Calculated properties

According to DD-r2SCANH with spin-orbit coupling, Th3Pb7Si6O25 (P1) has a calculated band gap of 4.77 eV. According to r2SCAN+U, CrAu2KF6 (P-31m) has a volume of 20.7 Å³ per atom. At the hybrid DFT (HSE06) level, MnPbF6 (R-3) shows a calculated band gap of 4.28 eV. At the DFT (r2SCAN) level, TiPb2O6 (P42/mnm) shows a density of 8.07 g/cm³, an energy above competing phases of 45 meV/atom and a cohesive energy of 4.75 eV/atom. At the r2SCAN+rVV10 level, AgMnTe2 (P4/mmm) shows a density of 7.15 g/cm³, a cohesive energy of 3.18 eV/atom and a states at Fermi level of 0.316 per eV per atom. At the r2SCAN linear response level, γ-MnS (P63mc) (transition: Néel) shows a Curie-Weiss temperature by linear response of -942 K. When it is measured, the Curie-Weiss temperature is -938 K (γ). According to DFT (r2SCAN), CrTiC2 (P63/mmc) has a formation energy of -0.16 eV per atom. At the DFT (r2SCAN) level, BaRa2TeO6 (C2/m) shows a density of 7.66 g/cm³ and a cohesive energy of 4.86 eV/atom. According to hybrid DFT (HSE06), CoNiF6 (R-3) has a calculated band gap of 2.77 eV. According to derived from the RPA on formation and cohesion (on PBEsol's orbitals), Ca3Li4Si2N6 (C2/m) has a formation energy per N atom by the RPA of -2.65 eV. At the DFT (r2SCAN) level, AgLiF3 (Im-3) shows a net magnetic moment of 0.10 μB per atom. At the DFT (r2SCAN) level, MoCrNa2S4 (P3m1) shows a density of 3.64 g/cm³, an energy above competing phases of 43 meV/atom and a cohesive energy of 4.01 eV/atom. According to GW (G0W0@r2SCAN), GaAgP2Se6 (P-31c) (start: r²SCAN) has a calculated band gap of 1.43 eV. When GaAgP2Se6 (α, orthorhombic, Pbca) is measured, the band gap is 2.6 eV. At the HSEsol level, CsMgAs (P63/mmc) shows a volume of 33.6 Å³ per atom. According to rev-vdW-DF2, cinnabar mercury telluride has a calculated band gap of 0.42 eV. When HgTe (F-43m) is measured, the band gap is 0 eV (a semimetal, at an unstated temperature). According to r2SCAN+rVV10, MnCdTe2 (R3m) has a largest atomic moment of 4.37 μB, a magnetisation of 0.00 T and a lead of parallel spins over the best other order of -54 meV per magnetic atom. According to DFT (r2SCAN), VTl4O5 (P3) (NSP calculation) has a density of 7.35 g/cm³ and a cohesive energy of 4.13 eV/atom. At the DFT (r2SCAN) level, Mg2MnH7 (Cmcm) shows a calculated least direct gap of 2.28 eV. According to r2SCAN+U, V2Fe3SbO12 (Cc) has a volume of 10.6 Å³ per atom. According to DFT (r2SCAN), Sn3Pt2PdZr3 (P3m1) has a net magnetic moment of 0.00 μB per atom. At the DFT (r2SCAN) level, CrCl2 (chromium(II) chloride) (P4/mbm) shows a density of 2.37 g/cm³, an energy above competing phases of 58 meV/atom and a cohesive energy of 3.37 eV/atom. Experiment gives CrCl2 (Pnnm) a density of 2878 kg/m³ (298 K) and a cohesive energy of 3.58 eV per atom (heats of formation). According to DFT (r2SCAN), Ba2GeSe4 (P21/m) has a density of 4.98 g/cm³ and a cohesive energy of 4.18 eV/atom. At the r2SCAN+rVV10 level, MoO3H3 (P1) shows a calculated band gap of 1.91 eV. According to hybrid DFT (HSE06), Be3Na2H8 (C2) has a calculated least direct gap of 5.95 eV.